Calculations on the (010) surface of Au2O3 (No. 43) (6.4 Å film) with DFT-PBE yield an E_vac − E_CBM of 6.34 eV.
Calculations on SnTiSrBaO6 (No. 216) with DFT-PBEsol yield a cell parameter a of 8.042 angstrom.
Calculations on the (100) surface of Hf2LaKO6 (No. 44) (5.9 Å film) with SevenNet-0 (machine-learned potential) yield a surface formation energy of 0.85 J m-2.
Calculations on CdZn3TeSe2S (No. 8) with PBE+D3 yield a calculated bandgap energy of 0.86 eV.
Calculations on In2GaAlO6 (P-6m2) with HSE06@PBE yield a calculated maximum gap around the Fermi energy of 3.170 eV and a calculated gap between the highest occupied and lowest unoccupied levels of 3.170 eV.
With DFT (LDA), we obtain for a sheet of 4H-SnS2 (P63mc) (1 layer) (remark: doubtful: it includes the strain energy of another functional's geometry) a heat of formation of -0.46 eV/atom.
With DFT-PBEsol, we obtain for the (100) surface of Si3CGe2 (No. 119) (3.7 Å film, hydrogen-capped) an E_vac − E_CBM of 3.43 eV.
In experiments on SiO2 (quartz, P3121), the band gap is 9.0 eV (approximate). With DFT (LDA), we obtain for orthorhombic tridymite (SiO2) (No. 20) a calculated bandgap energy of 5.70 eV.
With DFT-PBEsol, we obtain for GeSi7 (No. 146) a cell parameter a of 9.409 angstrom and a cell parameter along the c axis of 5.749 angstrom.
In the lab, InP (F-43m) shows a volume of 25.27 Å³/atom (diffraction). Calculations on cubic InP (No. 216) with PET-MAD-S 1.6 (machine-learned potential) yield a cell volume per atom of 25.7 Å³ per atom.
Calculations on the (110) surface of C54 TiSi2 (No. 70) (8.2 Å film) with DFT-PBEsol yield a surface formation energy of 2.47 J m-2.
With DFT-PBE, we obtain for the (10-10) surface of Sc2YN3 (No. 164) (8.5 Å film) a density of states within about 0.2 eV of the Fermi energy of 0.368 states/eV per atom.
Calculations on a Cu substitutional on Ni (4-fold site) in Ni3S4 (No. 141) (1 in 12) with DFT-PBEsol yield a density of states within about 0.4 eV of the Fermi energy of 0.608 states/eV per atom.
In experiments on NiSi2 (Fm-3m), the work function is 5.03 eV. With revPBE, we obtain for the (110) surface of fluorite-type NiSi2 (5.8 Å film) a WF of 4.76 eV.
Calculations on a Si substitutional on As in AlInAsSb (No. 160) (25% Si) with DFT-PBEsol yield a density of states within about 0.4 eV of the Fermi energy of 0.446 states/eV per atom.
With DFT (LDA), we obtain for the (010) surface of Cd3MgO4 (No. 38) (4.3 Å film) (remark: doubtful: it includes the strain energy of another functional's geometry) a surface formation energy of 2.29 J m-2.
Calculations on the neutral Cu vacancy (site 2 of 2) in AlGaCu2S4 (No. 82) (under +2.25% of biaxial strain in the (001) plane, 32-atom cell) with optB88-vdW (remark: doubtful: the moment doesn't fit the electron count, so bands are partly filled on this k-mesh) yield a total spin moment per cell of 0.686 Bohr magnetons and a largest local magnetic moment (spin contribution) of 0.064 Bohr magnetons.
With MACE-MPA-0 (machine-learned potential), we obtain for RePbBaNaO6 (No. 216) a heat of formation of -1.97 eV/atom.
When Mg0.5Zn0.5O (alloy) is measured, the band gap is 4.5 eV (film, metastable solid solution). With DFT (r2SCAN), we obtain for Na substituting for Mg (site 2 of 2) in MgZnO2 (Pmmn) (12.5% Na) a calculated maximum gap around the Fermi energy of 2.772 eV and a calculated gap between the highest occupied and lowest unoccupied levels of 0.000 eV.
Calculations on a Ge substitutional on Al in AlCsO2 (No. 141) (under -1% of biaxial strain in the (001) plane, 1 in 8) with PET-OMat-S (machine-learned potential) yield a substitutional energy of 4.29 eV.
Calculations on an As substitutional on Se in MoSeTe (No. 187) (1 in 8) with revPBE (remark: doubtful: it includes the strain energy of another functional's geometry) yield a substitutional energy of 1.16 eV.
Calculations on the (11-20) surface of AlGaPSb (No. 160) (8.2 Å film) with DFT-PBE (remark: doubtful: it includes the strain energy of another functional's geometry) yield a surface formation energy of 0.53 J m-2.
In the lab, bulk PbS (NaCl type, Fm-3m) shows a band gap of 0.42 eV. Calculations on the (001) surface of galena (PbS) (Fm-3m) (12.0 Å film) with HSEsol yield a calculated bandgap energy of 1.81 eV.
In the lab, the (111) surface of Cu (Fm-3m) shows a work function of 4.76 eV ((111) face, photoelectric). With DFT-PBE, we obtain for the (111) surface of fcc Cu (16.8 Å film) a WF of 4.75 eV.